First-principles data

Formula, Symmetry, System, Method, Remark, Result, expt.
B2 YRh, -, -, DFT-LDA, -, Rh spin magnetic moment m_s 0.00 μ_B, -
FeCr2O4, Fd-3m, -, HSE, -, average volume per atom 10.5 Å³ per atom, volume = 10.50 Å³/atom (diffraction)
LiI, Fm-3m, -, vdW-DF3-opt2, -, average volume per atom 26.1 Å³ per atom, volume = 27.00 Å³/atom (diffraction)
alpha-SrSiO3, -, -, optB86b-vdW, -, enthalpy of formation -3.17 eV per atom, formation enthalpy = -3.319 eV/atom (298 K)
YbB6, Pm-3m, -, r²SCAN, -, cohesion energy 6.09 eV per atom, -
RbCuZrSe3, Cmcm, -, GGA-PBE, -, computed direct gap E_g^dir 0.27 eV, band gap = 0.95 eV (diffuse reflectance)
Rb(H2SeO3)(HSeO3), P212121, -, vdW-DF-cx, -, cell length a 5.932 Å; b-axis lattice constant 6.212 Å; unit-cell parameter c 17.814 Å, "a = 5.899, b = 6.243, c = 17.909 Å (diffraction, on the paper's own axes)"
orthorhombic perovskite NdScO3, -, -, r²SCANh, -, ion-clamped dielectric constant 4.31, -
H-phase Ti2CS, -, -, r²SCAN+D4, -, incompressibility 192 GPa, "bulk modulus = 140 GPa (hexagonal MAX phase, polycrystal, 298 K, sound velocities)"
orthorhombic CoP, -, -, HSE, -, incompressibility 203 GPa, -
Ag2MoO4, Fd-3m, -, PBE0, -, computed direct gap E_g^dir 4.39 eV, "optical gap = 3.38 eV (the highest of five samples, the lowest being 3.30 eV, at an unstated temperature, by diffuse reflectance, on a powder)"
K2Cd(CN)4, Fd-3m, -, revPBE+D3, -, cell length a 13.046 Å, a = 12.84 Å (spinel)
Ba2V4Te3O18, C2/c, -, HSE06+D3, -, computed band gap E_g 4.24 eV, -
NaAsS2, P21/c, -, vdW-DF-cx, -, computed band gap E_g 1.31 eV, band gap = 2.23 eV
KZn4(BO3)3, P2/c, -, r²SCAN, -, enthalpy of formation -2.13 eV per atom, -
Rb3Nb2AsSe11, Cc, -, rev-vdW-DF2, -, enthalpy of formation -0.74 eV per atom, -
monoclinic ZrO2, P21/c, -, revPBE, -, orientation-averaged shear modulus G 81.7 GPa; E_iso 212 GPa; orientation-averaged Poisson's ratio 0.300; C11 303 GPa; C12 139 GPa; C13 94.9 GPa, "shear modulus = 96.5 GPa (monoclinic), Young's modulus = 240 GPa (monoclinic, ceramic), Poisson's ratio = 0.3 (monoclinic, ceramic)"
α-Ta2C, P-3m1, structure from r2SCAN relaxation, RPA, -, cohesion energy 8.45 eV per atom, Ta2C (hexagonal): cohesive energy = 8.58 eV per atom (atomization energy from thermochemical data at 298 K)
CaAlSiN3, Cc, -, r²SCAN, -, cohesion energy 5.64 eV per atom, -
rhombohedral S, -, -, BEEF-vdW, -, average volume per atom 29.8 Å³ per atom, volume = 24.10 Å³/atom (diffraction)
CsBi4Te6, C2/m, -, r²SCAN, -, cohesion energy 2.56 eV per atom, -
θ-CuAl2, I4/mcm, -, SCAN, -, cell length a 5.966 Å; unit-cell parameter c 4.802 Å, "a = 6.052, c = 4.878 Å (tetragonal)"
tetragonal LaOCl, P4/nmm, -, revPBE+D3, -, cell length a 4.101 Å; unit-cell parameter c 6.879 Å, "a = 4.119, c = 6.883 Å (PbFCl type)"
γ-CuI, F-43m, on the r2SCAN+rVV10 structure, DD-RSH-CAM with spin-orbit coupling, -, computed band gap E_g 3.61 eV, band gap = 2.95 eV
red bronze KMo3O9, C2/m, structure from r2SCAN relaxation, DD-RSH-CAM with spin-orbit coupling, -, computed direct gap E_g^dir 1.35 eV, -
Heusler Co2TiAl, Fm-3m, -, GGA-PBEsol, -, net magnetization 0.24 μB per atom, saturation moment per atom = 0.185 μB (L2_1 Heusler)
CaC2-type BaO2, -, -, RPBE, -, static relative permittivity 25.0, "static permittivity = 10.7 (298 K, at 2 MHz)"
HfGeO4, I41/a, -, GGA-PBE, -, enthalpy of formation -2.53 eV per atom, -
Ca4GdO(BO3)3, Cm, -, r²SCAN, -, computed direct gap E_g^dir 4.71 eV, -
Li2In2GeSe6, Cc, -, r²SCAN0, -, enthalpy of formation -0.92 eV per atom, -
stannite Cu2CdSnSe4, I-42m, -, r²SCAN+D4, -, cell length a 5.829 Å; unit-cell parameter c 11.417 Å, a = 5.81 Å
TlHgCl3, Pnma, -, B3LYP, it relaxed far from the starting structure, computed band gap E_g 4.31 eV, "band gap = 2.74 eV (single crystal, 292 K, optical absorption edge)"